Simulation summary

PBEsol predicts that PdTi$_3$Si$_4$ [Pm, no. 6] (+2% (001) biaxial strain, out-of-plane dimension fixed) has a mean density of states in a window of roughly ±0.2 eV centred on E$_F$ of 0.703 states/eV per atom, a strain energy E$_s$ of 12.05 meV atom⁻¹ and an average in-plane normal stress (+ tensile, − compressive) of 6.597 GPa. LDA gives NbHfCN [R3m, no. 160] (-1.5% [1$\bar{1}$00] uniaxial strain) a mean density of states in a window of roughly ±0.2 eV centred on E$_F$ of 0.315 states/eV per atom, a ⟨v$_F$⟩ of 6.969 10⁵ m/s, a strain energy E$_s$ of 3.721 meV atom⁻¹ and a uniaxial tensile stress (negative in compression) of -7.023 GPa. PBE gives TiCoK$_2$O$_4$ [Pmm2, no. 25] (remark: doubtful) a mean density of states in a window of roughly ±0.2 eV centred on E$_F$ of 0.213 states/eV per atom, a spin polarisation near the Fermi level of -9.00 % and a max. atomic spin moment m$_s$ of 0.279 Bohr magnetons. PBE gives Sn$_2$Ag$_2$Ni$_3$Cu [Pmm2, no. 25] a mean density of states in a window of roughly ±0.2 eV centred on E$_F$ of 0.540 states/eV per atom. PBE gives TiNaS$_2$ [R$\bar{3}$m, no. 166] (fixed NaCrS$_2$ cell) a mean density of states in a window of roughly ±0.2 eV centred on E$_F$ of 0.553 states/eV per atom, a ⟨v$_F$⟩ of 2.782 10⁵ m/s, a spin polarisation near the Fermi level of 27.10 % and a max. atomic spin moment m$_s$ of 0.456 Bohr magnetons. vdW-DF-cx predicts that Al$_2$Cu$_2$Ag [R3m, no. 160] has a mean density of states in a window of roughly ±0.2 eV centred on E$_F$ of 0.290 states/eV per atom. PBE gives CePdGa6 [P4/mmm] (under biaxial strain of -3% in the (100) plane) (remark: doubtful: the average over energy may be far from the value at the Fermi level itself, and can even change the other way) a mean density of states in a window of roughly ±0.2 eV centred on E$_F$ of 0.928 states/eV per atom. LDA gives Pb$_2$SiC [Pmm2, no. 25] (-2.4% [001] uniaxial strain) a mean density of states in a window of roughly ±0.2 eV centred on E$_F$ of 0.347 states/eV per atom and a ⟨v$_F$⟩ of 8.825 10⁵ m/s. PBE gives CaZrPd4Bi2 [R-3m] (at 2 GPa) a mean density of states in a window of roughly ±0.2 eV centred on E$_F$ of 0.264 states/eV per atom. LDA predicts that ordered Sn$_{0.375}$Si$_{0.625}$ [Cm, no. 8] (at 8 GPa) has a mean density of states in a window of roughly ±0.2 eV centred on E$_F$ of 0.137 states/eV per atom. PBE+U gives cubic perovskite FeSrO$_3$ a mean density of states in a window of roughly ±0.2 eV centred on E$_F$ of 0.140 states/eV per atom, a spin polarisation near the Fermi level of 63.90 % and a max. atomic spin moment m$_s$ of 3.725 Bohr magnetons. Experiment gives it an ordered moment of 2.96 μB (cubic perovskite, single crystal, for Fe, 2 K, single-crystal neutron diffraction). PBEsol gives YLaB$_4$C$_4$ [P4/m, no. 83] a mean density of states in a window of roughly ±0.2 eV centred on E$_F$ of 0.191 states/eV per atom.